Formula & Space group & Case & Functional & Remark & Highest Γ-point phonon frequency [1/cm] & experimental value \\
\hline
Ga6N4PAs & P3m1 & - & PET-OMAD-S (machine-learned potential) & without LO-TO splitting & 652 & - \\
HfSnSe2Te2 & #164 & - & rev-vdW-DF2 & without LO-TO splitting & 232 & - \\
RbAgSb2S4 & #5 & lattice parameters set to RbKSb2S4 values & r²SCAN & doubtful: a control may not isolate what it is meant to, or may not be quite as described; without LO-TO splitting & 334 & - \\
WO3 & #221 & - & LDA & without LO-TO splitting & 603 & - \\
Sr2SnO4 & Cmce & -3% biaxial strain in the (100) plane & PBEsol & without LO-TO splitting & 758 & - \\
Sr2ScAlO6 & #225 & - & r²SCAN & without LO-TO splitting & 734 & - \\
HgTe & #136 & - & r²SCAN & without LO-TO splitting & 135 & HgTe (zinc blende, F-43m): highest zone-centre phonon = 116 cm⁻¹ (film, 1.5 K, resonant Raman scattering) \\
Pb3Hg2SSe4 & R3m & - & PBEsol & without LO-TO splitting & 214 & - \\
Ga3AlAs3N & #25 & lattice parameters set to Ga3AlP3N values & r²SCAN & without LO-TO splitting & 563 & - \\
AgCuHfSe3 & #63 & - & PBEsol & without LO-TO splitting & 211 & - \\
Sn3Ge2C & #119 & +2% uniaxial strain parallel to [001] & PBEsol & without LO-TO splitting & 442 & - \\
Cu2ZnSiSe2Te2 & #42 & - & PET-OMat-S+D3(BJ) (machine-learned potential) & without LO-TO splitting & 373 & - \\
NbPtS2Se2 & #164 & - & BEEF-vdW & doubtful: it relaxed to a cell whose proportions differ from the given one's by over 8%; without LO-TO splitting & 349 & - \\
ordered Cd0.2Hg0.4Zn0.4Se & #160 & biaxial ε_∥ = +1.2%, (0001) plane & Stillinger-Weber (force field) & without LO-TO splitting & 313 & - \\
In3BP3As & Cm & - & r²SCAN & without LO-TO splitting & 677 & - \\
AgCuHgGeS4 & #82 & - & PET-MAD-S 1.6 (machine-learned potential) & without LO-TO splitting & 348 & - \\